aqueous conversion of [Cu(C2H3O2)2(H2O)3] (square pyramidal, doublet, ligand bound by 2 carboxyl O) to [Cu(C2H3O2)2(H2O)4] (octahedral, doublet, ligand bound by 2 carboxyl O), balanced by liquid water; ligand, in any protonation state: acetate by PBE0-D3(BJ)/SMD//B3LYP-D4 with no outer waters (remark: not checked against measurements) → ΔG° at 25 °C 13.6 kJ/mol
water interstitial (H2O or 2 OH) in amorphous In-Ga-Zn oxide of atomic ratio In:Ga:Zn = 3:2:1, at a site beside a void where it rests at charge 0 as two hydroxyls, with O bonded to Ga at 1.96 Å, In at 2.11 Å, and O bonded to Ga at 2.01 Å, Zn at 2.15 Å, In at 2.28 Å, Fermi level at the conduction band minimum, against water vapour by DD-PBE0 (remark: a learned potential made the glass; not checked against measurements, and a related check on crystals missed; without dispersion; one site in one model) → energy required to form the defect in charge state 0 -1.24 eV
wurtzite GaN, tungsten at an interstitial site, spin state with total moment 2 μB for defect charge +2 and 1 μB for defect charge +1, metastable form of the defect at charge +1 by HISS (remark: such values missed their lab check) → ΔE_rel at q = +2, initial geometry q = +1 0.65 eV, Huang–Rhys factor S for relaxation in charge state +2 from the geometry of charge state +1 19, accepting-mode phonon energy ħΩ for charge state +2, along the +2/+1 configuration coordinate 29 meV, ΔE_rel at q = +1, initial geometry q = +2 0.61 eV, Huang–Rhys factor S for relaxation in charge state +1 from the geometry of charge state +2 18, accepting-mode phonon energy ħΩ for charge state +1, along the +2/+1 configuration coordinate 28 meV
clean (111) surface of copper, bis(ethylcyclopentadienyl)ruthenium adsorbed on a full inhibitor layer of hexafluoroacetylacetone (enol) (bound by Hhfac → C5HO2F6* + ½ H2; 2.7 per nm²), 1.48 nm² supercell by transition-state theory on optB88-vdW//r²SCAN+rVV10 (remark: not checked against measurements; the inhibitors move aside, over an unknown barrier; with estimated vibrations) → Arrhenius Ea for molecular desorption at 250 °C 0.67 eV, log10 of the molecular desorption rate constant in s⁻¹ at 150 °C 10.3, log10 of the molecular desorption rate constant in s⁻¹ at 250 °C 11.8, log10 of the molecular desorption rate constant in s⁻¹ at 350 °C 12.8
L10 PtZn, r2SCAN-relaxed structure by PBEsol → average carrier speed at the Fermi level 12.0 ×10⁵ m/s
individual Na atom on a free-standing 1H-WSe₂ monolayer in which O occupies one Se site of the upper Se plane, as adsorbed, incident from above, supercell with 81 atoms in the sheet by HSE06+rVV10 on r²SCAN+rVV10 geometries (remark: the spin state depends on the k-mesh) → HOMO level, with the atom-side vacuum level as zero -3.35 eV, LUMO energy referenced to vacuum at the atom-bearing face -3.09 eV
a-InZnO (In:Zn = 1:1), O atom (bonded to 3 In and 1 Zn; 3.40 Å from the defect) at an O vacancy (charge 0; the missing O was bonded to 2 In and 1 Zn; nearest metals Zn at 1.7 Å, In at 1.7 Å, In at 2.1 Å, In at 3.2 Å and In at 3.4 Å) by LAK on r²SCAN geometries (remark: such values missed their lab check; a learned potential made the glass) → C_Q (e²qQ/h) of ¹⁷O -1.19 MHz
gas-phase reaction MoCpMe(CO)3 → MoCpMe(CO)2 + CO by PBE0-D3(BJ) (remark: this method missed its lab check) → BDE_298 173.0 kJ/mol, entropy of reaction at 298 K and 1 bar 161 J/(mol K)
BaAg5 [P6/mmm] by r2SCAN → a-axis lattice constant 5.8593 Å, lattice parameter c 4.5797 Å; vs observed: a = 5.803, c = 4.612 Å (diffraction)
antipolar Pbca polymorph of ZrO₂ co-substituted with lanthanum (12.5% of metal sites) and cerium (6.25% of metal sites) and compensated by oxygen vacancies (3.12% of oxygen sites), no applied stress, one SQS realization with cell contents Zr₂₆La₄Ce₂O₆₂ by PBEsol (remark: not checked against measurements; the polar phase is strongly distorted; the antipolar phase is strongly distorted) → total energy difference with respect to the polar Pca2_1 polymorph 4.9 meV per formula unit
reaction Al(N(CH3)2)2(Me-amd)* → Al(N(CH3)2)(Me-amd)* + N(CH3)2* on Al-terminated RuAl(100), Me-amd: N,N'-dimethylacetamidinate by RPBE//rev-vdW-DF2 (remark: this method puts whole depositions too far uphill) → reaction energy with each species adsorbed separately 0.38 eV
monoclinic HfO₂ [P2₁/c, monoclinic], vacancy on the oxygen sublattice, O site with Hf coordination number 3 and average bond distance 2.08 Å, supercell moment 0 μB for charge +2, 1 μB for charge +1 by HISS (remark: such values missed their lab check) → vertical PL energy, conduction band electron captured by the defect at q = +2 0.98 eV, vertical optical ionization energy, electron to the conduction band, initial charge state +1 3.68 eV
low-density a-InGaZnO₄ (5.53 g/cm³) with interstitial H, N = 168 atoms, sample 4 by DD-PBE0 + transition-state theory with r²SCAN prefactors (remark: a learned potential made the glass; the activation energy is too high, to judge by measurements; corrected for the glass's own relaxation) → log D (base 10, D in cm²/s) for the +1 charge state at 100 °C -18.6, log D (base 10, D in cm²/s) for the +1 charge state at 200 °C -15.1, log D (base 10, D in cm²/s) for the +1 charge state at 300 °C -12.8, log D (base 10, D in cm²/s) for the +1 charge state at 400 °C -11.1
V_O–F complex near the a-HfO₂/a-InGaZn₄O₇ interface, depth in a-InGaZn₄O₇ = 0.9 Å, relative to interface 2 by HISS (remark: one site in one model; a nearby site is lower; a lower state of another sort isn't counted; a lower structure may be missing; not checked against measurements) → E_reaction (passivation, F₂ reservoir) at EF = E_midgap of amorphous InGaZn₄O₇, negative for exothermic -4.95 eV, passivation reaction energy with HF as source and 1/2 H₂ as by-product, EF at mid-gap of amorphous InGaZn₄O₇ (negative if exothermic) -1.91 eV
3-atom Cu nanocluster on the Si(100)-(2×1) surface whose dimer atoms are each terminated by one H, best structure from the search, no reaction with the substrate by r²SCAN+rVV10 (remark: this method missed its lab check; rests on an intact structure that is metastable against reacting with the surface; the flat form isn't level) → excess energy per atom relative to the bulk metal 1.49 eV, binding energy per atom relative to free atoms (positive = bound) 2.65 eV
conversion of adsorbed CH₃C(O)NCH₂ and adsorbed oxygen into adsorbed CH₃C(O)NCH and adsorbed OH on Ru(101̄5) by rev-vdW-DF2 (remark: not checked against measurements) → reaction energy with each species adsorbed separately 0.38 eV
amorphous Si₃N₄ with 4.3 NH₂ and 4.3 NH per 100 Å² of surface, reaction N-H* + MoO2Cl2 → N-MoO2Cl* + HCl at a full inhibitor layer of butyltrihydroxysilane (bound by Si(nBu)(OH)3 + NH2* → SiC4H11O3* + NH3; 3.4 per nm²), 1.16 nm² supercell by ωB97M-V//r²SCAN+rVV10 (remark: not checked against measurements; its edge-sharing tetrahedra may be unusually reactive; one patch of a glass that a learned potential made; other bonds change too; the slab has a lower form) → reaction energy to the adsorbed products, relative to the separated reactants 0.73 eV
Mo(110)-(2×1) with 0.5 ML of O in threefold hollow sites, N atom (bonded to 2 C and Hf; one of 2 alike) of intact adsorbed Hf(NMe2)4, coverage = 0.89/nm2 by r²SCAN+rVV10 (remark: partly dissociated, with a bond stretched by over 18%; at best metastable, as a reacted form is lower) → internuclear distance of the nitrogen-carbon bond 1.45 Å, internuclear distance of the nitrogen-hafnium bond 2.05 Å, height z (z = 0 at the top heavy atom of the adsorbate-free surface) 3.1 Å
(0001)-oriented 4H-SiC whose topmost Si atoms each carry one chemisorbed H, reaction Si-H* + BuSH → Si-SBu* + H2 (BuSH = butanethiol), 0.98 nm² supercell by ωB97M-V//r²SCAN+rVV10 (remark: r2SCAN+rVV10 missed its lab check on barriers; on the hexagonally stacked one of this polytype's two terraces) → reaction barrier from the adsorbed state 2.48 eV, energy of the transition state with respect to the separated reactants 2.02 eV
diffusion of the Ni vacancy in bulk NiSi2 by RPBE (remark: the same calculation in r2SCAN missed its lab check) → barrier to migration 1.84 eV
clean m-ZrO₂(1̄11), reaction Zr(acac)4* + 4 H* (on O) → Zr vacancy holding 4 H + Zr(acac)4(g) at a top Zr atom (originally bonded to 6 O), 1.33 nm² surface cell by HSE06-D3(BJ)//r²SCAN+rVV10 (remark: not checked against measurements; a state may be metastable; crowded by its periodic images) → desorption energy (E_des) of the etch product 4.36 eV
amorphous indium gallium zinc oxide with an atomic ratio of In:Ga:Zn = 2:1:1, O atom (bonded to 2 In and 1 Ga; 3.61 Å from the defect) at an O vacancy holding one H (charge +1; as H on metal; the missing O was bonded to 2 In and 1 Ga; nearest metals In at 2.1 Å, In at 2.4 Å, Zn at 2.6 Å, Ga at 2.7 Å and Zn at 3.1 Å) by LAK on r²SCAN geometries (remark: such values missed their lab check; a learned potential made the glass) → C_Q (e²qQ/h) of ¹⁷O 5.48 MHz
epitaxial In₀.₅Ga₀.₅As constrained to the in-plane lattice of its InP(001) substrate, mean line of the regular In atoms inside the InP in a stack by HSE06 ΔSCF (remark: one small model of the interface; the alloy is an ordered stand-in; includes this model's interface dipole) → In 3d binding-energy shift from gaseous InCl₃, with the solid referenced to the VBM of In₀.₅Ga₀.₅As and the gas to the vacuum level -9.35 eV
CH₃CCH* on Al-terminated Al₃Ta(110) by detailed balance with unit sticking on r²SCAN+rVV10//rev-vdW-DF2 (remark: the same calculation in rev-vdW-DF2 missed its lab check on binding energies) → base-10 logarithm of the desorption rate constant in s⁻¹ at 200 °C -0.7, base-10 logarithm of the desorption rate constant in s⁻¹ at 300 °C 2.4, base-10 logarithm of the desorption rate constant in s⁻¹ at 400 °C 4.6
a-GaZnO (Ga:Zn = 1:2), O atom (neighbours Ga at 1.86 Å (which has 4 O), Zn at 2.01 Å (4 O), Zn at 2.01 Å (4 O), Zn at 2.18 Å (4 O); 2.73 Å from the defect) at an O vacancy (charge +2; the missing O was bonded to 4 Zn; nearest metals Zn at 2.1 Å, Zn at 2.4 Å, Zn at 2.5 Å, Zn at 2.9 Å and Ga at 3.0 Å) by r2SCAN (remark: such values missed their lab check; a learned potential made the glass; includes a lasting rearrangement of the glass; the sign means little, as η is near 1) → C_Q (e²qQ/h) of ¹⁷O 2.69 MHz, quadrupolar asymmetry 0.93
amorphous Si2N2O, reaction Si-N + H2 → Si-H + H-N of one molecule with one Si-N bond, at one 1.77 Å bond picked for a low transition state, with the attacked Si bonded to 4 N, and the leaving N to 3 Si at angles of 120° and 132° to the bond, in the product by r²SCAN+rVV10 (remark: a learned potential made the glass) → Si(attacked)–N(leaving) distance 2.84 Å, d(Si–H) between the attacked atom and the attacking atom from the molecule 1.45 Å, H–H separation between the attacking and transferring atoms of the molecule 1.96 Å, r(leaving N···transferred H) 1.02 Å
MoP [P6̄m2, hexagonal], self-supporting film (orientation (0001), thickness 1.75 nm), 11 atomic layers thick, Mo-terminated top and bottom, top side covered with 5.5 ordered H adatoms per nm² by r2SCAN → relaxed interlayer distance between layers 1 and 2 from the top 1.460 Å, relaxed interlayer distance between layers 2 and 3 from the top 1.642 Å, relaxed interlayer distance between layers 3 and 4 from the top 1.591 Å
monoclinic P21/c HfO₂ with 9.38% cation-site Mg doping and 4.69% of O sites vacant for charge compensation, no applied stress, one SQS realization with cell contents Hf₂₉Mg₃O₆₁ by HSE06 (remark: not checked against measurements) → tr(ε∞)/3 4.09
dried non-crystalline SiO₂ with strained, surface-exposed Si and free OH at an areal density of 1.4 nm⁻², surface O atom (bonded to 2 Si, and to Ru of the adsorbate; 1.8 Å below the adsorbate-free surface's top heavy atom) beside intact adsorbed RuO4, coverage = 0.69/nm2 by r²SCAN ΔSCF on r²SCAN+rVV10 geometries (remark: its lab check passed, but had no case like this; one small patch, and a learned potential made the glass; the surface is metastable, as it has a lower form) → EB(O 1s) (adsorbate-free surface E_vac = 0, calibrated to one experimental line) 537.45 eV, O 1s relative binding energy (substrate line set to zero) -0.72 eV, initial-state component of the O 1s binding energy shift with respect to the substrate line 0.26 eV, core-hole screening contribution to the O 1s BE shift relative to the substrate signal -0.98 eV
threefold-coordinated Si atom bonded to two N and one O, close to the Si₂N₂O/Si(001) interface, 3.5 Å into the amorphous Si2N2O from interface 1, total charge 0, reaction: Si• + HCl → Si-Cl + H by r²SCAN+rVV10 (remark: one path at one site in one model; an end point may not be fully relaxed; more than one step, with one saddle converged; the products have a lower arrangement; not checked against measurements) → reverse reaction barrier 0.19 eV
surface-hydroxylated m-ZrO₂(1̄11) (4.5 OH_br/nm²), surface Zr atom (bonded to 6 O, and to F of the adsorbate; 1.4 Å below the adsorbate-free surface's top heavy atom; one of 2 alike) beside reacted F2 (split into 2 × F (on Zr)), coverage = 0.75/nm2 by PBEsol ΔSCF on r²SCAN+rVV10 geometries (remark: its lab check passed, but had no case like this; its calibration, in a metal, may not carry over; other products may be lower; less sure for a transition metal in a compound) → EB(Zr 3d5/2) (adsorbate-free surface E_vac = 0, calibrated to one experimental line) 185.98 eV
single gas-phase pair of neutral Xe and Os atoms, lowest-energy electronic solution found, head-on encounter, energy as ECM by scalar-relativistic r²SCAN (remark: not checked against measurements; lacks spin-orbit coupling, which matters here) → minimum internuclear distance at a collision energy of 1 eV 2.385 Å, minimum internuclear distance at a collision energy of 3 eV 2.118 Å, minimum internuclear distance at a collision energy of 10 eV 1.830 Å, minimum internuclear distance at a collision energy of 30 eV 1.568 Å, minimum internuclear distance at a collision energy of 100 eV 1.280 Å